compound  symmetry  case  theory  remark  result  measured
tetragonal AlCu₂Ti₃  #123  Pt substituting for Cu (PtCu), on 1 of 8 sublattice sites  optB88-vdW  -  electronic density of states near the Fermi level (within about 0.4 eV) 1.065 states/eV per atom  -
orthorhombic CdPb₂Te₃  #71  -  vdW-DF-C09  -  electronic density of states near the Fermi level (within about 0.4 eV) 0.202 states/eV per atom  -
tetragonal Ga₃V₅  #119  neutral vanadium vacancy defect (Va_V) (next to 6 Ga and 6 V), 32-atom supercell  r2SCAN+D3(BJ)  -  electronic density of states near the Fermi level (within about 0.4 eV) 0.684 states/eV per atom  -
UCo4B  P6/mmm  Lu substituting for U (18-fold site), 1 in 6  PBEsol  doubtful  electronic density of states near the Fermi level (within about 0.4 eV) 1.182 states/eV per atom; spin polarization P close to the Fermi level -29.77 %; M_tot per cell 5.915 μB; largest single-site spin moment (m_max) 1.098 μB  -
rhombohedral Mo₂W₂Ta  #166  Ti substituting for W (TiW), on 1 of 14 sublattice sites  HSE06  -  electronic density of states near the Fermi level (within about 0.4 eV) 0.352 states/eV per atom  -
SrCa2Ga2  I4/mmm  -  PBEsol  -  electronic density of states near the Fermi level (within about 0.4 eV) 0.857 states/eV per atom  -
cubic AlWNbTi  #216  neutral W-on-Ti antisite (WTi), 32-atom supercell  r2SCAN  -  electronic density of states near the Fermi level (within about 0.4 eV) 0.727 states/eV per atom  -
monoclinic InAu₄Sb  #13  -  HSEsol  -  electronic density of states near the Fermi level (within about 0.4 eV) 0.307 states/eV per atom  -
Sr10Si10O  C2/m  -  PBEsol  -  electronic density of states near the Fermi level (within about 0.4 eV) 0.326 states/eV per atom  -
monoclinic Al₂AsSb  #8  Se substituting for Sb (SeSb) (site 1 of 3), on 1 of 8 sublattice sites  PBEsol  -  electronic density of states near the Fermi level (within about 0.4 eV) 0.299 states/eV per atom  -
SiSn  Fmmm  -  LDA  -  electronic density of states near the Fermi level (within about 0.4 eV) 0.142 states/eV per atom  -
cubic SnCu₅  #216  neutral Cu vacancy defect (VCu) (6-fold site), 24-atom supercell  PBEsol  -  electronic density of states near the Fermi level (within about 0.4 eV) 0.400 states/eV per atom  -
trigonal W₂Nb₃Ta₃C₄  #156  P substituting for C (PC) (next to 3 Nb and 3 W), on 1 of 16 sublattice sites  PBEsol  -  electronic density of states near the Fermi level (within about 0.4 eV) 0.397 states/eV per atom  -
trigonal Si₅C₃  #156  -  GFN1-xTB (tight binding)  -  electronic density of states near the Fermi level (within about 0.4 eV) 0.263 states/eV per atom  -
tetragonal AuPdSc₂  #123  -  HSE06  -  electronic density of states near the Fermi level (within about 0.4 eV) 0.530 states/eV per atom  -
TiTa2Mo  Immm  -  r2SCAN  -  electronic density of states near the Fermi level (within about 0.4 eV) 1.094 states/eV per atom  -
tetragonal Sn₃ZnPt₄Ca₂  #115  neutral Sn vacancy defect (VSn) (4-fold site), 30-atom supercell  SG4  -  electronic density of states near the Fermi level (within about 0.4 eV) 0.504 states/eV per atom  -
tetragonal Al₄CoRh₂  #123  neutral Rh-on-Co antisite (RhCo), 28-atom supercell  PBEsol  -  electronic density of states near the Fermi level (within about 0.4 eV) 0.438 states/eV per atom  -
GdRu3B2  P6/mmm  -  HISS  -  electronic density of states near the Fermi level (within about 0.4 eV) 0.311 states/eV per atom; spin polarization P close to the Fermi level 20.14 %; largest single-site spin moment (m_max) 7.274 μB  -
tetragonal GaAlHg₂Co₂Rh₂  #115  -  SOGGA  -  electronic density of states near the Fermi level (within about 0.4 eV) 0.896 states/eV per atom; spin polarization P close to the Fermi level -19.25 %; largest single-site spin moment (m_max) 0.256 μB  -
AlB2-type CrB2  P6/mmm  -  HSE12s  -  electronic density of states near the Fermi level (within about 0.4 eV) 0.172 states/eV per atom; spin polarization P close to the Fermi level 5.41 %; largest single-site spin moment (m_max) 2.584 μB  ordered moment 0.5 μB (for Cr, in a cycloidal order, by neutron scattering, on a very thin sample)
tetragonal Ga₂V₅Si  #140  Al substituting for Ga (Al_Ga), with 12.5% aluminum  r2SCAN  -  electronic density of states near the Fermi level (within about 0.4 eV) 0.556 states/eV per atom  -
monoclinic TaSc₂MgN₄  #10  Mo substituting for Ta (MoTa), on 1 of 4 sublattice sites  vdW-DF2  -  electronic density of states near the Fermi level (within about 0.4 eV) 0.187 states/eV per atom  -
monoclinic Ni₄Mg₃P₄  #12  Co substituting for Ni (CoNi), on 1 of 12 sublattice sites  BEEF-vdW  -  electronic density of states near the Fermi level (within about 0.4 eV) 0.456 states/eV per atom  -